Computed values

| crystal | space group | system | theory | volume [Å³/atom] | experiment |
|---|---|---|---|---|---|
| La2YO3 | C2/m, no. 12 | - | HSE12 | 16 | - |
| PdAu4Sn | C2/m, no. 12 | (010) biaxial strain, ε = +1.5% | SevenNet-l3i5 (machine-learned potential) | 19 | - |
| Ba3SrNb2O9 | P-3m1, no. 164 | (0001) biaxial strain, ε = +2.4% | PET-OMat-S+D3(BJ) (machine-learned potential) | 16 | unstrained Ba3SrNb2O9 (P63/mmc): volume 16.33 Å³/atom (diffraction) |
| Cu2TlAlS3Se | P1, no. 1 | - | vdW-DF-cx | 21 | - |
| YTi2N3 | I4/mmm, no. 139 | - | HSE06 | 11 | - |
| Ba2SrPbS4 | P2/m | - | r2SCAN | 30 | - |
| AlBN2 | R3m, no. 160 | external pressure of 3 GPa | TM | 8 | - |
| CuAg2In | I4/mmm | - | HSE06 | 17 | - |
| CaPtLi2 | P4/mmm, no. 123 | - | optPBE-vdW | 20 | - |
| MgZnSn2As4 | I-4, no. 82 | (100) biaxial strain, ε = +2% | LC-ωPBE | 26 | - |
| Ga3In2P4Sb | Cm, no. 8 | - | LDA | 23 | - |
| B3 beryllium telluride | - | - | PET-OMAD-S+D3(BJ) (machine-learned potential) | 21 | - |